Computed values

r2SCAN+D3(BJ) run on monoclinic C₂₆H₁₆O₂ (P2₁/c, no. 14) finished: lattice constant a = 17.63 angstrom, length of lattice vector b = 7.358 angstrom, lattice parameter c = 6.571 angstrom, D_calc = 1.420 g cm⁻³, average distance from each atom to its closest neighbor = 1.164 angstrom, lattice parameter β (conventional cell) = 98.44 degrees; vs experiment: a = 17.914, b = 7.661, c = 6.658 Å (single crystal, 296 K, single-crystal X-ray diffraction, on the paper's own axes)